compound & space group & case & method & remark & calculated E$_{gap}$ [eV] & measured \\
\hline
MgAlPO$_{5}$ & P2$_{1}$/c, No. 14 & - & HSE06@PBE & - & 6.96 & - \\
HfSiO$_{4}$(1 0 0) surface & I$\bar{4}$m2, No. 119 & 5.6 Å film & HSE06@PBE & - & 4.96 & bulk HfSiO4 (amorphous): band gap 6.0 eV \\
WSSe & Imm2, No. 44 & sheet, 1 layer & PBE & - & 1.70 & WSSe (P3m1): optical gap 1.89 eV (film, 1 layer, 4 K, reflectance contrast and photoluminescence) \\
CaCuP(11$\bar{2}$0) surface & P6$_{3}$/mmc, No. 194 & 6.1 Å film & PBE & - & 0.49 & CaCuP (hexagonal, planar Cu-P sheets, P63/mmc): band gap 0.9 eV (film, optical transmission and reflection) \\
alpha-ZnCl$_{2}$ & - & - & HSE06@PBE & - & 5.56 & - \\
Zn4KAsO3 & No. 187 & - & HSE06 & - & 0.84 & - \\
ScAlN2 & Pmmn & - & GW (G₀W₀@PBE) & - & 1.97 & - \\
Pb5SSe2Te2 & R3m & (11-20) surface, 8.8 Å film & PBE0 & - & 2.14 & - \\
chalcopyrite BeSnAs$_{2}$(1 1 0) surface & I$\bar{4}$2d, No. 122 & 15.8 Å film & r2SCAN & - & 0.60 & - \\
In$_{2}$ClBr & Amm2, No. 38 & sheet, 3 layers & vdW-DF-cx & - & 1.32 & - \\
PdAg$_{3}$ & - & (100) film, about 10 Å thick & PBEsol & - & 0.00 & - \\
MoCr$_{2}$Ge$_{6}$(0 0 1) surface & C222, No. 21 & 13.4 Å film & PBEsol & doubtful & 0.00 & - \\
GeTe & P63/mmc & (10-10) surface, 11.0 Å film & PW91 & - & 0.00 & bulk GeTe (amorphous): optical gap 0.7 eV (298 K, Tauc gap) \\
TiSiO$_{4}$(1 0 0) surface & Cmmm, No. 65 & 15.7 Å film & HSEsol & - & 2.41 & - \\
K & - & (001) film, about 8 Å thick & PBEsol & - & 0.00 & - \\
NiCuAl$_{2}$(1 1 0) surface & P4/mmm, No. 123 & 4.1 Å film & revPBE & - & 0.00 & - \\